DFT results

compound; space group; case; observed; theory; remark; result
Ga3Y2Sb5; Imm2; -; -; PET-MAD-S 1.6 (machine-learned potential); doubtful: it relaxed to a cell whose proportions differ from the given one's by over 8%; ΔHf -0.37 eV per atom
Fe7Pt8Ni; Cmmm; -; -; EAM (force field); -; "Hill-averaged shear modulus GH 56.82 GPa; isotropic Young's modulus in the Voigt–Reuss–Hill (VRH) scheme 156.5 GPa; νH 0.377; speed of sound (longitudinal, polycrystalline) 4.210 km s⁻¹; shear sound speed (polycrystalline) 1.868 km s⁻¹; Debye temperature from elastic constants 268.2 K"
Li5CrGe2O8; C2; -; -; r²SCAN; -; net magnetic moment μ 0.19 μB per atom
Ba2ZrSi2O8; P4bm; (001) biaxial strain, ε∥ = +3%, ε⊥ = 0; -; PBE; -; effective mass of electrons 0.49 m_e
Sr2MnO4; I4/mmm; +2% uniaxial strain along [110], other dimensions held; unstrained Sr2MnO4 (K2NiF4 type, I4/mmm): ordered moment 2.42 μB (for Mn, along c, neutron diffraction); r²SCAN; -; "mh* (harmonic average over directions) 2.414 m_e; highest spin magnetic moment among all atomic sites 2.753 Bohr magnetons; strain energy Es 3.750 meV per atom; tension-positive uniaxial stress 5.026 GPa"
Cr2PAs; P-6m2; -; -; PET-OMat-S (machine-learned potential); -; atomic volume 15.0 Å³/atom
HfTa5C6; P-3m1; -; -; PET-OMAD-S (machine-learned potential); -; C44 214.1 GPa
Mg5Se2Te3; I-4m2; -; -; PBE; -; calculated band-gap energy 2.09 eV
Mo2Se3Te; P3m1; -; -; LDA; -; mh* (harmonic average over directions) 1.201 m_e
GaInZr2N4; Cmmm; -; -; WC; -; DOS within ~0.2 eV of EF 0.256 states/eV per atom
InTe; -; free-standing 2D crystal, lattice parameters set to InSe values; -; PBEsol; -; calculated minimum direct band gap 1.806 eV
SrAl2HfO6; P4/mmm; -; -; r²SCAN; -; effective mass of electrons 0.60 m_e
In3AlN2P2; P3m1; -; -; PBEsol; -; "theoretical density 5.115 g cm⁻³; average nearest-neighbor distance ⟨dNN⟩ 2.233 Å; unit cell dimension a 3.699 Å; cell parameter along the c axis 12.64 Å; average first-shell bond length around the In site 2.203 Å"
Y2Pb2O7; Fd-3m; lattice parameters set to Sb2Pb2O7 values; -; r²SCAN; -; "average nearest-neighbor distance ⟨dNN⟩ 2.280 Å; mean bond length between the Y site and its 6 nearest neighbours 2.264 Å"
ZrMoGeSi3; Amm2; uniaxially strained by -2.25% along [100]; -; PBEsol; -; "DOS within ~0.2 eV of EF 0.391 states/eV per atom; strain energy Es 7.502 meV per atom; tension-positive uniaxial stress -6.817 GPa"
ZrTaC; R3m; lattice parameters set to TiTaC values; -; PBEsol; -; "average nearest-neighbor distance ⟨dNN⟩ 2.137 Å; mean bond length between the Zr site and its 3 nearest neighbours 2.202 Å"
La2NiSnO6; P21/c; +1.5% biaxial strain in the (001) plane; -; PBE+U; -; calculated band-gap energy 2.94 eV
Cd3SeTe2; Imm2; biaxially strained by +0.75% in the (001) plane; -; PBEsol; -; "d_max from Se to its first coordination shell 2.677 Å; strain along the (001) plane normal -1.065 %"
Sc3YGa2N6; Cm; -; -; PBE; -; effective mass of electrons 0.30 m_e
PbSnS2; R-3m; -; -; LDA; -; atomic volume 24.5 Å³/atom
Ga3NO3; P63/m; +0.5% biaxial strain in the (0001) plane; -; PBEsol; -; atomic volume 13.2 Å³/atom
Cu2MgHfS4; P-3m1; -; -; revPBE; -; DOS within ~0.2 eV of EF 0.447 states/eV per atom
wurtzite BN; -; uniaxially strained by +2% along [0001], zero transverse strain; unstrained BN (hexagonal, AA' stacking, P63/mmc): highest zone-centre phonon 1366 cm⁻¹ (Raman spectroscopy); PBEsol; without LO-TO splitting; highest-frequency Γ mode without LO–TO splitting 1101 cm-1
α-quartz GeO2; -; biaxially strained by +1.2% in the (0001) plane; unstrained GeO2 (P3221): volume 13.53 Å³/atom (diffraction); PBE; -; atomic volume 14.4 Å³/atom